DFT (PBE) predicts that CaF2-type nickel disilicide (-1.2% uniaxial strain along [001]) has a lowest optical phonon frequency at Γ (imaginary shown as negative) of 297.0 cm-1. DFT (PBEsol) predicts that CuVSSe in Pmm2 (+1% biaxial strain in the (001) plane) has a unit cell dimension a of 3.895 angstrom, a cell length b of 3.901 angstrom, a cell length c of 5.169 angstrom, a ρ_calc of 4.769 g/cm³, a mean nearest-neighbor separation of 2.297 angstrom and a minimum first-shell distance around Se of 2.414 angstrom. SevenNet-0+D3(BJ) (machine-learned potential) gives KLaZr2O6 in P4/mmm a cell volume per atom of 14.4 Å^3/atom. DFT-LDA predicts that high quartz (silicon(IV) oxide) (-1% biaxial strain in the (10-10) plane) has a computed band gap of 5.66 eV. Experiment gives unstrained SiO2 (quartz, P3121) a band gap of 9.0 eV (approximate). r2SCAN meta-GGA gives YSn2 in Fd-3m an average DOS within approximately ±0.2 eV of the Fermi level of 0.816 states/eV per atom. DFT (PBE) gives rhombohedral lanthanum cobaltate an average DOS within approximately ±0.2 eV of the Fermi level of 0.755 states/eV per atom, a spin polarization near the Fermi level of -69.79 % and a largest local spin magnetic moment μ_spin of 1.111 Bohr magnetons. r2SCAN meta-GGA predicts that NbSiC2 in P63mc (remark: doubtful: it includes the strain energy of another functional's geometry) has an enthalpy of formation of 0.03 eV per atom. revPBE predicts that Fe2Co3Pt in Cmmm has an average DOS within approximately ±0.2 eV of the Fermi level of 0.814 states/eV per atom, a spin polarization near the Fermi level of -63.55 % and a largest local spin magnetic moment μ_spin of 2.758 Bohr magnetons. DFT-LDA predicts that CaCdS2O8 in Amm2 (+2.4% uniaxial strain along [100], other dimensions held) has a computed band gap of 3.09 eV. SevenNet-l3i5 (machine-learned potential) predicts that ordered Sn0.75Ge0.25S in Cm (remark: doubtful: it includes the strain energy of another functional's geometry) has an enthalpy of formation of -0.38 eV per atom. DFT (PBE) gives Bi3Sb5 in Cm (Cm order with 42% unlike pairs) a ρ_calc of 7.542 g/cm³, a mean nearest-neighbor separation of 2.979 angstrom, a unit cell dimension a of 9.463 angstrom, a cell length b of 8.925 angstrom, a cell length c of 6.461 angstrom and a β angle of the conventional unit cell of 94.30 degrees. DFT (PBE) gives Si3P4 in P6_3/m (at 3 GPa) a dilatation ΔV/V of -3.641 %. PET-OMat-S (machine-learned potential) predicts that M'-LuTaO4 in P2/c (+3% biaxial strain in the (001) plane) (remark: doubtful: this method may have relaxed the cell to another structure than the given one) has an elastic strain energy of 17.67 meV per atom and an average in-plane normal stress (+ tensile, − compressive) of 7.277 GPa. GW (G0W0@PBE) predicts that indium monophosphide (+2% biaxial strain in the (001) plane, other dimensions held) has a computed minimum vertical band gap of 0.571 eV. When unstrained InP (F-43m) is measured, the band gap is 1.35 eV (300 K). HSE06@PBE gives AuBiSSe in R3m (at 3 GPa) a computed band gap of 1.53 eV. DFT (PBE) predicts that Li4CuCoO4 in P2/m has an enthalpy of formation of -1.40 eV per atom. DFT (PBEsol) predicts that ordered NbAs0.25P0.75 in Fdd2 has a cell volume per atom of 15.9 Å^3/atom. LAK gives InGa2BN4 in P3m1 (at 12 GPa) a me* of 0.27 mₑ. r2SCAN+D3(BJ) predicts that InGaAl4Sb6 in P3m1 has a hole effective mass mh* harmonically averaged over directions of 0.169 mₑ. DFT (PBEsol) gives a sheet of ordered WS1.5Se0.5 (remark: doubtful) an EA of 3.53 eV. DFT (PBE) predicts that strontium copper tungstate in I4/m has a largest local spin magnetic moment μ_spin of 0.584 Bohr magnetons. Measurements on Sr2CuWO6 (I4/m) find an ordered moment of 0.57 μB (for Cu, at 3 K, by neutron diffraction, on a powder). r2SCAN+rVV10 predicts that BiVSe4 in P3m1 has a net spin moment of 0.18 Bohr magnetons per atom. DFT-LDA predicts that a sheet of CdI2 has an ionization potential of 6.41 eV. DFT (PBE) predicts that FeNiP in Pm (-2% biaxial strain in the (010) plane) has a longest Fe bond length in the first coordination shell of 2.711 angstrom and an out-of-plane strain ε⊥ for the (010) orientation of 2.167 %.